Simulation summary

| Formula | Space group | System | Method | Result | observed |
|---|---|---|---|---|---|
| Al3AgAs2Te2 | P-4m2 | substitutional Cd impurity at the Ag site (Cd(Ag)), on 1 of 4 sublattice sites | r2SCAN | lattice constant a 4.176 Å; lattice constant c 12.28 Å; mean distance from the doped site to its 4 nearest neighbours 2.817 Å; change in volume per atom 0.696 % | - |
| GaZn2CuY4 | R-3m | substitutional Hg impurity at the Zn site (Hg(Zn)), on 1 of 8 sublattice sites | r2SCAN | lattice constant a 5.024 Å; lattice constant c 24.62 Å; mean distance from the doped site to its 8 nearest neighbours 3.132 Å; change in volume per atom 0.868 % | - |
| Fe11Co2Pt2Ni | Pmm2 | - | r2SCAN | lattice constant a 4.103 Å; lattice constant b 5.815 Å; lattice constant c 8.253 Å | - |
| Ba4CaZn | P4/mmm | - | r2SCAN | lattice constant a 4.195 Å; lattice constant c 17.33 Å; density 3.563 g/cm³; mean distance to the nearest neighbour 3.857 Å; shortest distance between two atoms 3.518 Å | - |
| Heusler InPd2Zr | - | - | r2SCAN | lattice constant a 6.581 Å; density 9.763 g/cm³; mean distance to the nearest neighbour 2.849 Å; shortest distance between two atoms 2.849 Å | a = 6.553 Å (polycrystal, powder X-ray diffraction) |
| Al4InAs2Sb3 | Cm | - | HSE06 | lattice constant a 14.11 Å; lattice constant b 4.271 Å; lattice constant c 10.48 Å; density 4.455 g/cm³; mean distance to the nearest neighbour 2.565 Å; β of the conventional cell 119.4 ° | - |
| PtNa2Te2 | Cmc2_1 | substitutional I impurity at the Te site (I(Te)) (5-fold site), on 1 of 12 sublattice sites | r2SCAN | lattice constant a 3.947 Å; lattice constant b 11.49 Å; lattice constant c 12.19 Å; mean distance from the doped site to its 2 nearest neighbours 2.783 Å; change in volume per atom 0.653 % | - |
| alpha-Ti2O3 | - | substitutional Au impurity at the Ti site (Au(Ti)), doped with 3.57% gold | r2SCAN | lattice constant a 5.106 Å; lattice constant c 13.82 Å; mean distance from the doped site to its 6 nearest neighbours 2.476 Å; change in volume per atom 0.818 % | - |